DFT results

## CuLi (space group Pm3̄m), constrained to the PdLi lattice
BEEF-vdW results
remark: without LO-TO splitting
highest Γ-point phonon frequency: 297 cm^-1

## Cd₂Zn₃S₄Te (space group R3m)
r²SCAN results
remark: without LO-TO splitting
highest Γ-point phonon frequency: 334 cm^-1

## ilmenite LN, biaxially strained by -2% in the (112̄0) plane
r²SCAN results
remark: without LO-TO splitting
highest Γ-point phonon frequency: 794 cm^-1
observed: unstrained LiNbO3 (R-3): highest zone-centre phonon 738 cm⁻¹ (powder, Raman scattering)

## MnFe (space group P6̄m2)
r²SCAN results
remark: without LO-TO splitting
highest Γ-point phonon frequency: 251 cm^-1

## B₄P₃Sb (space group P3m1), uniaxially strained by -0.5% along [11̄00]
PET-OMat-S (machine-learned potential) results
remark: without LO-TO splitting
highest Γ-point phonon frequency: 756 cm^-1

## Cs₂KMoCl₆ (space group Fm3̄m)
r²SCAN results
remark: without LO-TO splitting
highest Γ-point phonon frequency: 310 cm^-1

## Zn2SnTe4 (space group I-4)
HSE06 results
remark: without LO-TO splitting
highest Γ-point phonon frequency: 201 cm^-1

## CsInBr₂ (space group R3̄m), biaxially strained by +2.25% in the (0001) plane
PBEsol results
remark: without LO-TO splitting
highest Γ-point phonon frequency: 84 cm^-1

## La₃O₄I (space group P4/mmm), constrained to the La₃O₄At lattice
PBEsol results
remark: without LO-TO splitting
highest Γ-point phonon frequency: 504 cm^-1

## InGa₃N₄ (space group R3m)
PBEsol0 results
remark: without LO-TO splitting
highest Γ-point phonon frequency: 757 cm^-1

## RaInO₆I (space group P312)
PBEsol results
remark: without LO-TO splitting
highest Γ-point phonon frequency: 669 cm^-1

## NaKO (space group R3m)
PBEsol results
remark: without LO-TO splitting
highest Γ-point phonon frequency: 290 cm^-1

## GeF4 (space group I-43m)
LDA results
remark: without LO-TO splitting
highest Γ-point phonon frequency: 727 cm^-1

## NaHg₂AlS₄ (space group I4̄2m)
PBEsol results
remark: without LO-TO splitting
highest Γ-point phonon frequency: 437 cm^-1

## Li₅H₄F (space group C2/m)
PET-MAD-S 1.6 (machine-learned potential) results
remark: without LO-TO splitting
highest Γ-point phonon frequency: 1093 cm^-1

## half-Heusler HfPdSn
HSE06 results
remark: without LO-TO splitting
highest Γ-point phonon frequency: 193 cm^-1

## LuNbS₄ (space group P2/c)
HSE06 results
remark: without LO-TO splitting
highest Γ-point phonon frequency: 443 cm^-1

## Ga₂Al₂N₃As (space group Pmm2)
SevenNet-l3i5 (machine-learned potential) results
remark: doubtful: it relaxed to a cell whose proportions differ from the given one's by over 8%; without LO-TO splitting
highest Γ-point phonon frequency: 621 cm^-1

## GaAl4SbAs4 (space group Imm2), at 6 GPa
PBEsol results
remark: without LO-TO splitting
highest Γ-point phonon frequency: 394 cm^-1

## calcium trisulfide (CaS₃) (space group Aea2)
SOGGA results
remark: without LO-TO splitting
highest Γ-point phonon frequency: 485 cm^-1

## Rh₅Cd (space group P4/mmm), uniaxially strained by +2.4% along [110]
PBEsol results
remark: without LO-TO splitting
highest Γ-point phonon frequency: 236 cm^-1

## VRu2Ga (space group Fm-3m)
r²SCAN results
remark: without LO-TO splitting
highest Γ-point phonon frequency: 252 cm^-1

## HfNbSe2Te2 (space group P-3m1), on the lattice of HfTiSe2Te2
HSE06+D3(BJ) results
remark: without LO-TO splitting
highest Γ-point phonon frequency: 296 cm^-1

## indium antimony telluride (In₃SbTe₂) (space group Immm), constrained to the Sc₃SbTe₂ lattice
PBEsol results
remark: without LO-TO splitting
highest Γ-point phonon frequency: 177 cm^-1

## LiRh₂Si (space group Fm3̄m)
PBEsol results
remark: without LO-TO splitting
highest Γ-point phonon frequency: 503 cm^-1

## BaSrMg₂ (space group P4/mmm)
HSE06 results
remark: without LO-TO splitting
highest Γ-point phonon frequency: 157 cm^-1

## FeB-type titanium monosilicide (space group Pnma), +2.25% shear deformation between [100] and [010]
HSE06 results
remark: without LO-TO splitting
highest Γ-point phonon frequency: 475 cm^-1

## NbPS (space group Immm)
r²SCAN results
remark: without LO-TO splitting
highest Γ-point phonon frequency: 415 cm^-1

## D03 Cu₃Al, uniaxially strained by +0.75% along [111]
EAM (force field) results
remark: without LO-TO splitting
highest Γ-point phonon frequency: 396 cm^-1

## TiMo₃S₆Te₂ (space group P3m1), biaxially strained by +3% in the (0001) plane
r2SCAN+D3(BJ) results
remark: without LO-TO splitting
highest Γ-point phonon frequency: 423 cm^-1

## orthorhombic lanthanum scandium oxide (space group Pnma), under uniaxial strain of +2.4% in the [010] direction, other dimensions fixed
PBEsol results
remark: without LO-TO splitting
highest Γ-point phonon frequency: 641 cm^-1

## Sc₂In₂AlN₅ (space group R3m)
PBEsol0 results
remark: without LO-TO splitting
highest Γ-point phonon frequency: 711 cm^-1